compound; space group; case; experiment; method; average volume per atom [Å3/atom]
pyrochlore Lu2V2O7; No. 227; at p = 4 GPa; -; PBEsol; 10.7
CsKLaBiSe4; No. 10; -; -; HSE06; 33.8
Mg4Sc5Ni; No. 123; -; -; r²SCAN; 21.9
GaSc3N3As; No. 156; -; -; PBEsol; 15.8
LuIn3; Pm-3m; -; volume 23.59 Å³/atom (diffraction); r²SCAN; 23.7
BaAgZn2; No. 166; -; -; r²SCAN+SOC; 25.6
C2H10N2OTe3W; No. 14; -; -; r²SCAN+D3(BJ); 14.2
Sb2Se2Te; R-3m; at 0.5 GPa; Sb2Se2Te (R3m) at ambient pressure: volume 28.79 Å³/atom (diffraction); optB88-vdW; 29.1
Ir3Co4Pt; P4mm; -; -; LDA; 12.1
Ti4MoCu3; No. 123; -; -; EAM (force field); 15.2
CaAu2GeS2Se2; No. 5; -; -; rev-vdW-DF2; 24.7
Sc4ZnC2Pb; No. 187; -; -; PBEsol; 17.6
TaNbPd6; No. 11; -; -; r²SCAN; 15.3
Sn7S3SeTe3; R3m; -; -; r²SCAN; 28.6
MnFe4PdNi2; No. 47; -; -; MACE-MPA-0 (machine-learned potential); 12.2
δ-tantalum mononitride; -; -; TaN (P6/mmm): volume 11.31 Å³/atom (diffraction); SOGGA11; 10.6